Computed values

When Y2N (R-3m) is calculated with r2SCAN-L, the theoretical band gap is 0.00 eV. When Ti2ZrC (C2/m) is calculated with HSE06, the theoretical band gap is 0.00 eV. When In4Al3As2Sb5 (R3m) (+1% [0001] uniaxial strain) is calculated with HISS, the theoretical band gap is 0.44 eV. When GaBNP (P3m1) is calculated with MN12-SX, the theoretical band gap is 1.26 eV. We ran DD-PBE0 on InAlO3 (Pmn21) and found that its theoretical band gap is 4.96 eV. When Ba4Cd2BiAs3 (Cm) is calculated with PBE0, the theoretical band gap is 1.14 eV. When La10PN (P2/m) is calculated with HSE06, the theoretical band gap is 0.00 eV. We ran HSE06 on MoNi2Si3 (R3m) and found that its theoretical band gap is 0.00 eV. We ran DD-r2SCANH on Zn2SnO4 (I-42m) and found that its theoretical band gap is 3.76 eV. When La2O2ClI (P4mm) is calculated with PBEsol, the theoretical band gap is 3.36 eV. When Mg2Cd3S4Te (R3m) is calculated with PBEsol, the theoretical band gap is 0.33 eV. When Y3NiAl4 (Im-3m) is calculated with r2SCAN, the theoretical band gap is 0.00 eV. We ran HSE06 on Ru3Pt2Ni (P4/mmm) (+0.75% (100) biaxial strain) and found that its theoretical band gap is 0.00 eV. We ran DD-r2SCANH on PbAg2Se2 (P-3m1) and found that its theoretical band gap is 0.91 eV. When Pb3Zn2Se5 (R3m) (at the lattice parameters of Pb3Zn2S5) is calculated with HSE06, the theoretical band gap is 0.76 eV. We ran vdW-DF-cx on InGaS2 (I4/mcm) and found that its theoretical band gap is 0.00 eV. We ran GAM on W (P6/mmm) and found that its theoretical band gap is 0.00 eV. Experimentally, W (Im-3m) has a band gap of 0 eV (a metal, no gap). When ordered Hf0.5Ti0.5Te2 (P2/m) (at 3 GPa) is calculated with HSE06+D3(BJ), the theoretical band gap is 0.00 eV. We ran vdW-DF-cx on Ca4ZnO5 (I4) and found that its theoretical band gap is 3.33 eV. We ran LDA on coesite (SiO2) and found that its theoretical band gap is 5.68 eV. As measured, SiO2 (quartz, P3121) has a band gap of 9.0 eV (approximate). We ran r2SCAN on ordered AlP0.5Sb0.5 (R3m) and found that its theoretical band gap is 0.82 eV. When NbIrAgAl (F-43m) is calculated with PBEsol+DMFT, the theoretical band gap is 0.00 eV. When YAgSe2 (P-421m) is calculated with HSE06, the theoretical band gap is 1.87 eV. When HfSn2 (I4/mmm) is calculated with HSE06, the theoretical band gap is 0.00 eV. When InS3 (P1) is calculated with HSE06+D3(BJ), the theoretical band gap is 1.96 eV. When SrPdF6 (Fm-3m) is calculated with DD-RSH-CAM, the theoretical band gap is 9.22 eV. When PtGe2 (Pnnm) is calculated with BEEF-vdW, the theoretical band gap is 0.00 eV. Measurements on it find a band gap of 0 eV (metallic, no gap). We ran HSE06 on Ba2AgMg (Amm2) and found that its theoretical band gap is 0.00 eV. When SnPtS2Se2 (P-3m1) (-2% biaxial strain in the (0001) plane) is calculated with HSE06+D3(BJ), the theoretical band gap is 0.85 eV. When Ca2PdO4 (Cmmm) is calculated with HSE06, the theoretical band gap is 2.82 eV. When akimotoite (MgSiO3) (R-3) (-0.75% [1-100] uniaxial strain) is calculated with M06, the theoretical band gap is 9.25 eV. Experiment gives unstrained MgSiO3 (enstatite, Pbca) a band gap of 8.8 eV (300 K, normal-incidence specular reflectance). When SnTiS2Se2 (C2) is calculated with HISS, the theoretical band gap is 2.60 eV.